DFT results

Ti-Ir-Ni-Al compound Ti3Ir2NiAl3 (P-62m), Al-site Sn, 1-in-9 replacement; r2SCAN; mean density of states in a window of roughly ±0.4 eV centred on EF 0.364 states/eV per atom
zirconium(IV) selenide (P63mc), ultrathin sheet, thickness 1 layer; HSE12; electron affinity 4.9 eV; vs experiment: ZrSe2 (P-3m1): electron affinity = 5.02 eV ((001) face, photoemission threshold minus known band gap)
CrO5P (Cc), Cr-site vanadium, 1-in-4 replacement; PBEsol; substitutional energy -2.2 eV
F2Ra2Te (I4/mmm), (100)-oriented surface, slab thickness = 4.4 Å; r2SCAN; ionization potential (IP) 3.4 eV
Zr3Ti2Pt3 (P63/mcm), neutral Pt vacancy, 32-atom cell; PBEsol; mean density of states in a window of roughly ±0.4 eV centred on EF 1.121 states/eV per atom
scandium bismuth telluride (Sc3BiTe2) (I4/mmm), (110)-oriented surface, slab thickness = 11.7 Å; PBEsol; specific surface energy 0.4 J/m²
ordered Sc0.25In0.5Al0.25N (R3m), (11-20)-oriented surface, slab thickness = 6.3 Å; r2SCAN; electron affinity 4.6 eV
Ba3Cl2Si (Immm), (100)-oriented surface, slab thickness = 4.7 Å; PBEsol; electron affinity 1.9 eV
vanadium tin oxide (VSnO4) (I41md), (100)-oriented surface, slab thickness = 9.8 Å; HSE06; calculated E_gap 0.0 eV
ordered In0.75Ga0.25N (I-42m); GFN1-xTB (tight binding); bulk elastic modulus 82 GPa
Sr3RhN3 (P63/m), (0001) surface, 5.3 Å film; PBEsol; electron work function 2.8 eV
ordered W0.75Mo0.25N (Pmn21), (010)-oriented surface, slab thickness = 11.4 Å; r2SCAN; average nearest-neighbor distance ⟨dNN⟩ 2.129 Å; separation of the film's two opposite outermost atomic planes 9.852 Å; shortest nearest-neighbor distance 2.072 Å
SbTe (P-3m1), Sb-site Re (site 2 of 3), 1-in-18 replacement; HSE06 (remark: doubtful: it includes the strain energy of another functional's geometry); substitutional energy 1.5 eV
La4PSSe2 (I4/mmm); HSE12s; mean density of states in a window of roughly ±0.4 eV centred on EF 0.381 states/eV per atom; alloy formation enthalpy from the I4/mmm parent compounds La4PSe3 and La4PS3 12.96 meV atom⁻¹
Sc-Co-Cu compound Sc4CoCu3 (P4/mmm), (110)-oriented surface, slab thickness = 8.9 Å; PBEsol; calculated E_gap 0.0 eV
Pb4SO7 (R3); PBEsol (remark: doubtful: the average over energy may be far from the value at the Fermi level itself, and can even change the other way); mean density of states in a window of roughly ±0.4 eV centred on EF 0.462 states/eV per atom
Hf2Ti4In2C (I4/mmm), (101) surface, 14.7 Å film; r2SCAN+SOC; electron work function 4.4 eV
Br6GePbSn (P312); rev-vdW-DF2; electron effective mass 0.37 m_0
Ba4SeTe3 (Cmmm); PBEsol; harmonic average of the effective mass of holes over crystal directions 0.412 m_0; isotropic shear modulus μ (Hill approximation) 18.87 GPa; polycrystalline Young's modulus (Hill) 47.74 GPa; νH 0.265; polycrystalline longitudinal sound velocity 3.358 km/s; vt (polycrystal) 1.900 km/s
hafnium cobalt nickel silicide (HfCo2NiSi5) (P3m1), Si-site Ga (site 5 of 5), 1-in-20 replacement; r2SCAN; substitutional energy 0.3 eV
ordered HfSn0.5Ge0.5O4 (Pm); HSE06; calculated largest gap near EF 3.969 eV; calculated energy gap between occupied and unoccupied states 3.969 eV
Pd-Pt-Sn compound Pd2PtSn2 (Cmc21), (100)-oriented surface, slab thickness = 8.6 Å; r2SCAN+D3(BJ)-ATM; specific surface energy 1.4 J/m²
tantalum ruthenium nickel silicide (Ta2RuNiSi2) (R3m); HISS; electron effective mass 0.55 m_0
Bi2O6S (C2/c), (001)-oriented surface, slab thickness = 3.9 Å; PBEsol; ionization potential (IP) 6.2 eV
Ti-Ru-Rh-Al compound TiRu3RhAl3 (P4mm), Ti-site Mo, 1-in-4 replacement; HISS; mean density of states in a window of roughly ±0.4 eV centred on EF 0.254 states/eV per atom
SrO2 (Immm), (100) surface, 18.9 Å film; HISS; calculated E_gap 4.1 eV
strontium aluminum phosphide (SrAl2P2) (P63/mmc), neutral P vacancy, 40-atom host supercell; r2SCAN (remark: doubtful: the moment doesn't fit the electron count, so bands are partly filled on this k-mesh); net spin magnetization integrated over the cell 0.779 μ_B; maximum site-projected spin moment 0.034 μ_B
Ge3OY5 (P63/mcm), O-site Cl, 1-in-4 replacement; r2SCAN; mean density of states in a window of roughly ±0.4 eV centred on EF 0.459 states/eV per atom
SrAu2ZnGa (I-4m2); PBEsol (remark: without LO-TO splitting); ω_max(Γ) 167 cm^-1
Ta-Mo compound Ta5Mo2 (R-3m), (0001)-oriented surface, slab thickness = 19.5 Å; TM; calculated E_gap 0.0 eV
Sr-Au-Zn-Sn compound SrAu2ZnSn (I-4m2), Zn-site Co, 1-in-5 replacement; vdW-DF2 (remark: doubtful: it includes the strain energy of another functional's geometry); substitutional energy 0.7 eV
TaNb2As (I-4), (100) surface, 10.3 Å film; r2SCAN; calculated E_gap 0.0 eV